Crystal; Symmetry; System; Theory; Remark; Calculated band gap [eV]; measured
ZrCoBi; F-43m; -1% uniaxial strain along [001]; r2SCAN; -; 1.13; -
Ta₂O₅; Cmmm; +1% (001) biaxial strain; AM05; -; 2.11; unstrained Ta2O5 (phase not stated): band gap 4.0 eV
wurtzite AlP; P63mc; +3% uniaxial strain along [1-100], other dimensions held; GW (G0W0 from PBE); -; 2.54; unstrained AlP (zincblende, F-43m): band gap 2.41 eV (298 K, indirect)
BaSrHf2O6; P4/mmm; -; HSE06@PBE; -; 5.47; -
MgCdHg2Te4; Pmm2; -; LAK; -; 0.71; -
GeSiO₄; P2₁; -1% (001) biaxial strain; PBEsol; -; 4.14; -
Al₂GeSiO₇; Cm; (001) plane strained biaxially by +1%, remaining dimensions unchanged; HSE06@PBE; -; 5.20; -
Cu₂HgSiTe₄; I-4; -; PBE; doubtful: the gap is so narrow that the bands may be crossed or inverted; 0.04; -
GaAlN₂; P3m1; -; LDA; -; 2.70; -
YScTa₂O₈; P2; -; GW (G0W0 from PBEsol); -; 6.04; -
InAl2P2As; Imm2; on the lattice of GaAl2P2As; PBE; -; 1.16; -
InAlP2; R3m; on the lattice of GaAlP2; HSE06@PBE; -; 1.79; Al0.5In0.5P (alloy, F-43m): smallest direct gap 2.69 eV (film, 5 K)